{"compound": "Zn2HgMg2Te5", "space_group": "Cm", "method": "PBE", "lattice constant a [angstrom]": 7.837, "b [angstrom]": 4.524, "cell length c [angstrom]": 18.75}
{"compound": "Ge3Si3N8", "space_group": "Pm", "system": "neutral Ge vacancy (site 3 of 3), 28-atom cell", "method": "r2SCAN", "computed max. energy gap near EF [eV]": 1.918, "computed E_LUMO − E_HOMO [eV]": 0.090}
{"compound": "Ga2PAs (100)", "space_group": "Pmn21", "system": "5.9 Å thick layer", "method": "MS2", "remark": "doubtful: it includes the strain energy of another functional's geometry", "specific surface energy [J m-2]": 0.7}
{"compound": "NbTa3O10", "space_group": "Pm", "method": "HSE06@PBE", "computed band gap [eV]": 4.7}
{"compound": "WS2", "space_group": "P63/mmc", "system": "sheet, 2 layers", "experiment": "WS2 (R3m): ionisation energy 5.74 eV (film, 1 layer)", "method": "PBE+D3(BJ)", "ionization potential (IP) [eV]": 5.3}
{"compound": "CuAl2", "space_group": "P-3m1", "system": "Cu_i[0] center, copper-rich, 27 atoms/cell", "method": "PBE", "E_form [eV]": 1.5}
{"compound": "CuCaP (11-20)", "space_group": "P63/mmc", "system": "4.0 Å thick layer", "method": "PBE", "ionization potential (IP) [eV]": 3.8}
{"compound": "Cs2S3", "space_group": "Cmc21", "system": "(100) surface, 15.1 Å film", "method": "r2SCAN", "ionization potential (IP) [eV]": 4.3}
{"compound": "Hf2TeSe3", "space_group": "P-3m1", "system": "two-dimensional structure, 2 ML", "method": "PBEsol", "remark": "doubtful", "N(E) within ~0.2 eV of EF [states/eV per atom]": 0.111}
{"compound": "Zn4CdSe5 (100)", "space_group": "I-4m2", "system": "4.1 Å thick layer", "method": "PBEsol", "remark": "doubtful: it includes the strain energy of another functional's geometry", "specific surface energy [J m-2]": 0.4}
{"compound": "kotulskite (palladium monotelluride)", "space_group": "P63/mmc", "system": "Au_Pd center, 1 out of 16", "method": "r2SCAN", "lattice constant a [angstrom]": 4.201, "cell length c [angstrom]": 5.742, "average distance from the impurity site to the 8 nearest atoms [angstrom]": 2.885, "volumetric strain based on volume per atom [%]": 0.902}
{"compound": "tetragonal lithium indium oxide", "experiment": "band gap 4.0 eV (tetragonal, powder, UV-vis diffuse reflectance)", "method": "HSE03", "computed max. energy gap near EF [eV]": 3.145, "computed E_LUMO − E_HOMO [eV]": 3.145}
{"compound": "WMoO6", "space_group": "P4mm", "system": "Ta substituting for Mo, 1 in 4", "method": "PBE", "remark": "doubtful", "total magnetization of the cell [μB]": 0.109, "largest local magnetic moment (spin contribution) [μB]": 0.008}
{"compound": "CdZnSe2", "space_group": "R3m", "system": "(11-20) surface, 6.1 Å film", "method": "LDA", "⟨dNN⟩ [angstrom]": 2.424, "z_max − z_min of the slab's atomic positions [angstrom]": 4.599, "minimum interatomic distance [angstrom]": 2.356}
{"compound": "YScSiO5", "space_group": "C2", "system": "neutral O vacancy (site 2 of 10), 32-atom cell, from the pure elements", "method": "MACE-MPA-0 (machine-learned potential)", "E_form [eV]": 6.8}
{"compound": "K2NiF4-type rubidium tetrachlorocadmate (100)", "system": "10.4 Å thick layer", "method": "r2SCAN", "ionization potential (IP) [eV]": 6.5}
{"compound": "Ni4WTi (100)", "space_group": "C2/m", "system": "7.7 Å thick layer", "method": "revPBE", "electron work function [eV]": 4.4}
{"compound": "Cs2GeCS (11-20)", "space_group": "P-6m2", "system": "7.1 Å thick layer", "method": "PBEsol", "specific surface energy [J m-2]": -0.3}
{"compound": "Ni3Pt2", "space_group": "C2/m", "system": "Zn_Ni center (site 1 of 2), 1 out of 18", "method": "MACE-MPA-0 (machine-learned potential)", "energy of substitution [eV]": -0.7}
{"compound": "Bi2Te3", "space_group": "R-3m", "system": "sheet, 1 layer", "method": "LDA", "cleavage energy Ecl [J m-2]": 0.4}
{"compound": "NbTiO4", "space_group": "Pc", "method": "PBEsol", "N(E) within ~0.4 eV of EF [states/eV per atom]": 0.511}
{"compound": "SnGe3O8", "space_group": "C2", "method": "PW91", "V/N [Å^3/atom]": 15}
{"compound": "scandium aluminate (ScAlO3)", "space_group": "R-3", "experiment": "ScAlO3 (Pnma): volume 9.30 Å³/atom (293 K, diffraction)", "method": "rigid-ion Morse (force field)", "V/N [Å^3/atom]": 10}
{"compound": "InGaAsBi (11-20)", "space_group": "R3m", "system": "13.2 Å thick layer", "method": "PBE0", "EA [eV]": 3.7}